Computed values

mercury chromium selenide (HgCr2Se4) (#227) by MS2 → volume 22.4 Å³ per atom
KEuGeS4 (#4) by LAK → volume 26.9 Å³ per atom [experiment: volume = 25.33 Å³/atom (167 K, diffraction)]
HoAu3 (#59) by vdW-DF-cx → volume 19.0 Å³ per atom [experiment: volume = 19.13 Å³/atom (diffraction)]
spinel-type potassium tetracyanomercurate by DFT-r2SCAN → volume 23.9 Å³ per atom [experiment: volume = 23.61 Å³/atom (diffraction)]
spinel cadmium chromium sulfide by LAK → volume 20.2 Å³ per atom [experiment: volume = 19.05 Å³/atom (diffraction)]
NbSbO4 (Pna21) by r²SCAN0 → volume 13.4 Å³ per atom [experiment: volume = 13.47 Å³/atom (diffraction)]
Na2Be4(B2O5)(BO3)2 (#1) by revPBE → volume 10.2 Å³ per atom
yttrium scandium aluminum garnet (Y3Sc2Al3O12) (#230) by PBE0 → volume 11.7 Å³ per atom [experiment: volume = 11.55 Å³/atom (diffraction)]
ytterbium telluride (YbTe) (#225) by HSEsol → volume 31.4 Å³ per atom [experiment: volume = 32.25 Å³/atom (diffraction)]
monoclinic neodymium dititanate (#4) by revPBE+D3 → volume 12.4 Å³ per atom [experiment: volume = 12.25 Å³/atom (diffraction)]
half-Heusler HoNiSb by B3LYP → volume 21.6 Å³ per atom [experiment: volume = 20.46 Å³/atom (diffraction)]
CaZn2 (#74) by PBE0 → volume 21.6 Å³ per atom
chrysoberyl (beryllium aluminate) by PET-OMATPES (a learned potential that was trained on r²SCAN), at its own relaxed structure and not DFT's → volume 8.1 Å³ per atom [experiment: volume = 8.14 Å³/atom (diffraction)]
Mg10Si3O14(OH)4 (#34) by r²SCAN0 → volume 8.7 Å³ per atom [experiment: volume = 8.94 Å³/atom (diffraction)]
SrCd2Sb2 (#164) by MS2 → volume 30.1 Å³ per atom [experiment: volume = 30.04 Å³/atom (diffraction)]
neodymium hexaboride (NdB6) (#221) by revPBE → volume 10.2 Å³ per atom [experiment: volume = 10.05 Å³/atom (diffraction)]